Calculated properties

DD-PBE0 gives calcium hafnium oxide (CaHfO<sub>3</sub>) [No. 194] a computed band-gap energy of 5.8 eV.
r2SCAN+rVV10 predicts that RuFeP<sub>4</sub> [No. 10] ((001)-plane biaxial strain: +2%) (remark: doubtful) has a hole eff. mass (directional harmonic avg.) of 0.706 m_e.
HSE03 gives RuCo<sub>2</sub>NiAl<sub>4</sub> [No. 123] ((100)-plane biaxial strain: +1.2%) a computed band-gap energy of 0.0 eV.
rev-vdW-DF2 predicts that AgSnGaF<sub>6</sub> [No. 143] ((0001)-plane biaxial strain: -1.5%) has an average volume per atom of 14 Å3/atom.
Hartree-Fock gives Hg<sub>5</sub>ZnS<sub>4</sub>TeSe [No. 6] (remark: doubtful) a computed band-gap energy of 5.3 eV.
r2SCAN meta-GGA gives C40 chromium disilicide [No. 180] (uniaxial strain ε = -2% along [11-20]) an average volume per atom of 11 Å3/atom. Experimentally, unstrained CrSi2 (P6422) has a volume of 12.02 Å³/atom (diffraction).
DFT (PBEsol) gives SrCaHf<sub>2</sub>O<sub>6</sub> [No. 31] an average volume per atom of 13 Å3/atom.
DFT (PBEsol) predicts that TaRu<sub>8</sub> [No. 139] (uniaxial strain ε = -0.5% along [001]) has an average DOS within approximately ±0.2 eV of the Fermi level of 1.104 states/eV per atom, an E(ε) − E(0) of 0.343 meV atom⁻¹ and a longitudinal stress in uniaxial tension (+) or compression (−) of -1.589 GPa.